Simulation summary

[r²SCAN+D3(BJ)] AlSe (R3m): lattice constant a = 3.739 Å, lattice constant c = 24.63 Å, density = 3.540 g/cm³, mean distance to the nearest neighbour = 2.442 Å, shortest distance from Al to another atom = 2.442 Å
[DFT (PBEsol)] Gd₄Pd₃PtBi₄ (P-43m): lattice constant a = 6.671 Å, density = 11.07 g/cm³, mean distance to the nearest neighbour = 2.879 Å
[DFT (PBEsol)] MgLa₂ (C2/c): lattice constant a = 10.46 Å, lattice constant b = 6.219 Å, lattice constant c = 6.578 Å, density = 5.484 g/cm³, mean distance to the nearest neighbour = 3.447 Å, β of the conventional cell = 121.2 °
[DFT (PBEsol)] TlSbF6 (C2/m): lattice constant a = 8.298 Å, lattice constant b = 7.026 Å, lattice constant c = 5.819 Å, density = 4.701 g/cm³, mean distance to the nearest neighbour = 2.020 Å, β of the conventional cell = 113.6 °
[r2SCAN meta-GGA] Ga₂Se₂Te (I4₁md), -1% uniaxial strain along [001]: lattice constant a = 7.354 Å, lattice constant c = 10.71 Å, density = 4.871 g/cm³, mean distance to the nearest neighbour = 2.450 Å, shortest distance from Se to its first shell of neighbours = 2.419 Å, longest distance from Se to its first shell of neighbours = 2.473 Å; vs observed: unstrained Ga2Se2Te (I41md): a = 7.261, c = 10.72 Å (diffraction)
[r²SCAN+rVV10] SnTe (Pnma): lattice constant a = 12.24 Å, lattice constant b = 4.420 Å, lattice constant c = 4.768 Å, density = 6.344 g/cm³, mean distance to the nearest neighbour = 2.947 Å, shortest distance from Te to its first shell of neighbours = 2.947 Å; vs observed: SnTe (cubic, Fm-3m): density = 6.45 g/cm³
[r2SCAN meta-GGA] LaFeGe₃ (I4mm), -1.5% biaxial strain in the (001) plane: lattice constant a = 4.275 Å, lattice constant c = 10.08 Å, density = 7.441 g/cm³, mean distance to the nearest neighbour = 2.452 Å, shortest distance from La to its first shell of neighbours = 3.079 Å, longest distance from La to its first shell of neighbours = 3.457 Å; vs observed: unstrained LaFeGe3 (I4mm): a = 4.366, c = 9.973 Å (295 K, diffraction)
[r2SCAN meta-GGA] In6GaAlP8 (R3m): lattice constant a = 4.097 Å, lattice constant c = 80.49 Å, density = 4.399 g/cm³, mean distance to the nearest neighbour = 2.480 Å
[HSE06 hybrid DFT] delafossite LaCuO₂ (R-3m), +1% uniaxial strain along [11-20]: lattice constant a = 3.836 Å, lattice constant c = 16.99 Å, density = 5.359 g/cm³, mean distance to the nearest neighbour = 1.965 Å, shortest distance from La to its first shell of neighbours = 2.438 Å, longest distance from La to its first shell of neighbours = 2.451 Å; vs observed: unstrained LaCuO2 (R-3m): a = 3.83, c = 17.1 Å (diffraction)
[r2SCAN meta-GGA] Ti₂GeSi₃ (C2): lattice constant a = 4.840 Å, lattice constant b = 8.333 Å, lattice constant c = 4.926 Å, density = 4.846 g/cm³, mean distance to the nearest neighbour = 2.552 Å, β of the conventional cell = 119.4 °
[r2SCAN meta-GGA] Ba₂Au₂Sn (Immm), +1.5% biaxial strain in the (100) plane: lattice constant a = 4.771 Å, lattice constant b = 6.671 Å, lattice constant c = 9.745 Å, density = 8.431 g/cm³, mean distance to the nearest neighbour = 3.151 Å, shortest distance from Ba to its first shell of neighbours = 3.433 Å
[DFT (PBEsol)] BaCa₂La (P4/mmm): lattice constant a = 4.285 Å, lattice constant c = 9.389 Å, density = 3.432 g/cm³, mean distance to the nearest neighbour = 3.760 Å
[r2SCAN meta-GGA] CsCl-type LiPd (Pm-3m): lattice constant a = 2.960 Å, density = 7.259 g/cm³, mean distance to the nearest neighbour = 2.563 Å, shortest distance from Pd to its first shell of neighbours = 2.563 Å, longest distance from Pd to its first shell of neighbours = 2.563 Å; vs observed: a = 2.986 Å (diffraction)
[r2SCAN meta-GGA] InGa₃P₂As₂ (P3m1), at 4 GPa: lattice constant a = 3.930 Å, lattice constant c = 13.02 Å, density = 5.110 g/cm³, mean distance to the nearest neighbour = 2.380 Å
[r²SCAN+D3(BJ)] N₂S₃O (Cc): lattice constant a = 7.630 Å, lattice constant b = 9.074 Å, lattice constant c = 7.116 Å, density = 2.117 g/cm³, mean distance to the nearest neighbour = 1.548 Å, β of the conventional cell = 116.8 °; vs observed: a = 7.617, b = 9.23, c = 7.05 Å (93 K, X-ray diffraction, on the paper's own axes)
[r2SCAN meta-GGA] CaLaNiCu (Amm2), -4.5% uniaxial strain along [001]: lattice constant a = 4.208 Å, lattice constant b = 4.065 Å, lattice constant c = 10.70 Å, density = 5.468 g/cm³, mean distance to the nearest neighbour = 2.751 Å, shortest distance from Ni to its first shell of neighbours = 2.519 Å